First-principles data

According to PET-OMat-S (machine-learned potential), SnHgCdSe4 (space group I-4, #82) has a modulus of rigidity (Hill average) of 12.74 GPa, a modulus of elasticity (Hill average) of 32.40 GPa, a stiffness matrix element C11 of 36.29 GPa, a stiffness matrix element C12 of 22.63 GPa, a stiffness matrix element C13 of 16.87 GPa and a stiffness matrix element C33 of 30.31 GPa.
According to GLLB-SC, SnTiSrBaO6 (space group Pmmm, #47) (at 2.5 GPa) (remark: doubtful) has a hole effective mass (harmonic mean over directions) of 1.413 m₀.
At the DFT (PBEsol) level, Li2ScTa (space group Pmm2) (+0.75% uniaxial strain along [100]) (remark: doubtful: the average over energy may be far from the value at the Fermi level itself, and can even change the other way) shows a density of states within about 0.2 eV of the Fermi energy of 0.803 states/eV per atom.
According to PET-OMat-S (machine-learned potential), Pt4GeSi3 (space group Cm, #8) has a wavenumber of the lowest-lying optical phonon at the Brillouin zone centre (negative if imaginary) of -30.68 cm-1.
According to DFT (PBEsol), Ni2BaAs2 (space group C2/m, #12) (remark: doubtful: it includes the strain energy of another functional's geometry) has a ΔEf of -0.67 eV per atom.
At the PBEsol+D3(BJ) level, 2H-SnS2 (-3% uniaxial strain along [11-20]) shows a theoretical energy gap of 1.08 eV. Experiment gives unstrained SnS2 (hexagonal, P-3m1) a band gap of 2.3 eV.
At the r2SCAN+rVV10 level, VMoSe4 (space group Cmmm, #65) shows a density of states within about 0.2 eV of the Fermi energy of 0.699 states/eV per atom, a spin polarization around the Fermi energy of 16.95 % and a maximum local spin moment of 1.376 μB.
At the r2SCAN meta-GGA level, NiCoMo (space group P3m1, #156) shows a density of states within about 0.2 eV of the Fermi energy of 1.245 states/eV per atom, a mean Fermi velocity ⟨vF⟩ of 3.192 10⁵ m/s, a spin polarization around the Fermi energy of -30.87 % and a maximum local spin moment of 1.744 μB.
According to DFT (PBE), h-TiBaO3 (+1% uniaxial strain along [1-100]) has an E_strain of 0.886 meV atom⁻¹ and a uniaxial tensile stress (negative in compression) of 2.067 GPa.
At the DFT (PBEsol) level, CdGeN2 (space group R3m, #160) shows a V/N of 13.5 A^3/atom.
According to PBE0@PBE, Zr2HfLa4O12 (space group R-3, #148) (+2% uniaxial strain along [11-20]) has a theoretical minimum direct band gap of 6.602 eV.
At the PBE0@PBE level, cubic HfPbO3 (space group Pm-3m, #221) (at 3 GPa) shows a theoretical energy gap of 4.21 eV. As measured, HfPbO3 (perovskite, Pbam) at ambient pressure has a band gap of 3.4 eV (optical measurement).
At the SevenNet-l3i5 (machine-learned potential) level, Fe2OSe (space group R-3m, #166) (remark: not the ground state; doubtful: it relaxed to a cell whose proportions differ from the given one's by over 8%) shows a V/N of 13.0 A^3/atom.
According to DFT (PBEsol), W2ZnCdO8 (space group P2, #3) has a bulk modulus K of 139 GPa.
According to r2SCAN meta-GGA, Ir2GeSi2 (space group I4/mmm, #139) (+1.5% biaxial strain in the (001) plane) has a density of states within about 0.2 eV of the Fermi energy of 0.397 states/eV per atom, an E_strain of 7.379 meV atom⁻¹ and a ⟨σ∥⟩ (tension positive) of 4.639 GPa.
At the PET-OMat-S (machine-learned potential) level, anti-K2NiF4-type Ca4As2O shows a V/N of 23.1 A^3/atom.
At the rev-vdW-DF2 level, SnZnO2 (space group P4mm, #99) (at 2 GPa) shows a volumetric change of -8.012 %.
At the DFT-LDA level, Ag2TaNb (space group Imm2, #44) (at 3 GPa) shows a theoretical energy gap of 0.00 eV.
At the DFT (PBEsol) level, Co8RuPd (space group P2/m, #10) (-3% biaxial strain in the (010) plane, other dimensions held) (remark: doubtful) shows an E_strain of 35.70 meV atom⁻¹.
According to DFT (PBEsol), InYN2 (space group Cmmm, #65) has a V/N of 13.5 A^3/atom.
At the DFT (PBE) level, Mn2SSe (space group R-3m, #166) (spins alternating (0001) planes) shows a density of 5.054 g cm⁻³ and a mean nearest-neighbor separation of 2.596 Å.
At the SevenNet-0 (machine-learned potential) level, TiZrSr2O6 (space group P4/mcc, #124) shows a V/N of 13.3 A^3/atom.
At the DFT (PBEsol) level, delafossite TaCuN2 (remark: doubtful: it includes the strain energy of another functional's geometry) shows a ΔEf of -0.81 eV per atom.
At the DFT (PBE) level, Al2CuNi (space group P4/mmm, #123) shows a ΔEf of -0.45 eV per atom.
At the DFT (PBEsol) level, TaKO3 (space group Pm-3m, #221) shows a theoretical minimum direct band gap of 2.706 eV. In the lab, it shows a smallest direct gap of 4.15 eV (295 K, spectroscopic ellipsometry).
At the PET-MAD-S 1.6 (machine-learned potential) level, Sn8CuPd (space group C222, #21) shows a bulk modulus K of 54 GPa.
At the optB88-vdW level, MoWS4 (space group P-6m2, #187) (-1.5% biaxial strain in the (0001) plane) shows an electron effective mass m* of 0.50 m₀.
At the DFT (PBEsol) level, Zn4Ca3As4 (space group Immm, #71) (at 2.5 GPa) shows a lattice constant a of 3.948 Å, a lattice parameter b of 8.099 Å, a c of 13.22 Å, a density of 5.353 g cm⁻³, a mean nearest-neighbor separation of 2.626 Å and a shortest As–neighbor distance in the first coordination shell of 2.470 Å.
According to r2SCAN meta-GGA, Na3SbSeS3 (space group R3m, #160) (-1.5% biaxial strain in the (0001) plane) has a V/N of 23.6 A^3/atom.
According to DFT (PBE), Y2GeSiO7 (space group Pm) (-2% biaxial strain in the (001) plane) has a first-shell Y bond distance (max.) of 2.555 Å and an εzz (z normal to the (001) plane) of 1.520 %.
At the MACE-MPA-0 (machine-learned potential) level, NbCuNa2O4 (space group P-6m2, #187) (at 3 GPa) shows a V/N of 13.1 A^3/atom.
According to DFT (PBE), CuLu3S3Te2 (space group P-62m, #189) (-3% biaxial strain in the (10-10) plane) has an electron effective mass m* of 0.53 m₀.